Computed values

Compound	Space group	System	Theory	Remark	Result	experimental value
GaP	P-6m2	-	PET-MAD-S 1.6 (machine-learned potential)	-	average volume per atom 17.4 Å³/atom	GaP (F-43m): volume = 20.24 Å³/atom (diffraction)
LaPbAlZrO6	F-43m	on the lattice of LaPbAlTiO6	r²SCAN	-	theoretical minimum direct band gap 3.682 eV	-
TiIn	P4/mmm	-	PBEsol	-	average volume per atom 18.3 Å³/atom	-
HfO2	Pca21	+0.8% biaxial strain in the (010) plane	HSE06@PBE	-	theoretical minimum direct band gap 6.510 eV	unstrained HfO2 (monoclinic, P21/c): smallest direct gap = 5.61 eV (powder, 300 K, diffuse reflectance)
ZrTiO4	R-3m	-	PET-OMAD-S (machine-learned potential)	-	average volume per atom 10.0 Å³/atom	-
Zr2N	P42/mnm	-	PBEsol	-	D(E) averaged from about 0.2 eV below to about 0.2 eV above EF 0.522 states/eV per atom	-
tetragonal titanium dihydride	-	+1% biaxial strain in the (110) plane	LDA	-	average volume per atom 6.8 Å³/atom	unstrained TiH2 (I4/mmm): volume = 7.25 Å³/atom (diffraction)
In2Ga2PSb3	Amm2	-	PBEsol	-	d_max from In to its first coordination shell 2.829 Å	-
PtAu	P-6m2	-	EAM (force field)	doubtful: it relaxed to a cell whose proportions differ from the given one's by over 8%	bulk modulus B0 165 GPa	-
PZT 50/50	Pmm2	-	LAK	-	theoretical bandgap 2.90 eV	-
niobium mononitride	Fm-3m	-	PBE	-	average volume per atom 10.9 Å³/atom	volume = 10.47 Å³/atom (diffraction)
Sn2SSe	P4/nmm	on the lattice of Pb2SSe	LDA	doubtful: the k-points may have missed a band edge, or a crossing of bands	theoretical minimum direct band gap 0.353 eV	-
LiRuIn2	Fm-3m	+1.5% biaxial strain in the (110) plane	PBEsol	-	D(E) averaged from about 0.2 eV below to about 0.2 eV above EF 0.502 states/eV per atom; average band velocity magnitude at EF 6.354 10⁵ m/s; strain energy 4.644 meV/atom; mean biaxial stress (tension positive) 2.912 GPa	-
BaSrPdO3	Imm2	at 6 GPa	WC	-	theoretical bandgap 0.36 eV	-
lithium gallium sulfide	R3m	-	PW91	-	theoretical minimum direct band gap 1.602 eV	LiGaS2 (Pna21): band gap = 4.15 eV
ScTiH4	R-3m	-	WC	-	D(E) averaged from about 0.2 eV below to about 0.2 eV above EF 0.332 states/eV per atom	-
Sc4GaN5	I4/mmm	-	PBE	without LO-TO splitting	top zone-centre optical mode 674 cm⁻¹	-
Ag3In	P-3m1	-2.4% biaxial strain in the (0001) plane	LDA	-	average volume per atom 17.1 Å³/atom	unstrained Ag3In (Pm-3m): volume = 17.79 Å³/atom (diffraction)
rhombohedral perovskite BiAlO3	-	-2.25% biaxial strain in the (0001) plane, other dimensions held	r2SCAN+D4	-	hole effective mass (harmonic mean over directions) 1.509 m_e; strain energy 17.53 meV/atom; mean biaxial stress (tension positive) -11.52 GPa	-
MoCo8Ni	P3m1	-	EAM (force field)	-	bulk modulus B0 171 GPa	-
B1 indium(III) nitride	-	-	SevenNet-l3i5 (machine-learned potential)	-	G_Hill 84.31 GPa; E_VRH 213.8 GPa; C11 252.4 GPa; C12 104.2 GPa; C44 91.89 GPa	-
MgMnOSe	Pm	-	PBEsol	doubtful: it includes the strain energy of another functional's geometry	formation energy -1.23 eV atom⁻¹	-
bcc Fe	Im-3m	-2.4% uniaxial strain along [001]	PBE	-	net magnetization 2.08 μ_B/atom	unstrained Fe (Im-3m): saturation moment per atom = 2.221 μB (0 K)
LaPd2Sb2	P4/nmm	-1% biaxial strain in the (100) plane	optB88-vdW	-	D(E) averaged from about 0.2 eV below to about 0.2 eV above EF 0.371 states/eV per atom; strain energy 1.084 meV/atom; mean biaxial stress (tension positive) -0.948 GPa	-
LaYGa2O6	P4/mmm	-	LDA	-	hole effective mass (harmonic mean over directions) 0.840 m_e	-
ZrTiSe2Te2	P2/m	-2.4% biaxial strain in the (001) plane, other dimensions held	LDA	-	D(E) averaged from about 0.2 eV below to about 0.2 eV above EF 0.321 states/eV per atom; strain energy 9.939 meV/atom; mean biaxial stress (tension positive) -2.879 GPa	-
CoNi2Ru	Cmmm	-	PBEsol	-	net magnetization 0.80 μ_B/atom	-
Ag2Sn	R-3m	-	PBEsol	-	volumetric mass density 9.510 g cm⁻³; mean nearest-neighbor separation 2.871 Å; unit-cell edge length a 3.133 Å; c 20.61 Å; average of the 12 shortest interatomic distances from the Sn site 3.050 Å	-
ZnCdTe2	P-4m2	-	PBEsol	-	unit-cell edge length a 4.428 Å; c 6.319 Å; volumetric mass density 5.804 g cm⁻³; mean nearest-neighbor separation 2.685 Å; minimum pair distance r_min around Cd sites 2.796 Å	-
BeZn3Te4	Pm	-	PBE	-	relative energy vs. the Cm ordering with 42% heteroatomic pairs 5.340 meV/atom	-
ZrSn3S8	-	two-dimensional crystal, -0.75% uniaxial strain in its plane, at right angles to a shortest lattice vector	PBE	-	electron affinity (EA) 5.86 eV	-
VSn3S8	-	two-dimensional crystal, +1.5% biaxial strain in its plane	RPBE	doubtful: the cells may be in different spin or electronic states, so their differences needn't come from the stated change	D(E) averaged from about 0.2 eV below to about 0.2 eV above EF 0.320 states/eV per atom; spin polarisation near the Fermi level 97.45 %; largest single-site spin moment (m_max) 0.877 μB	-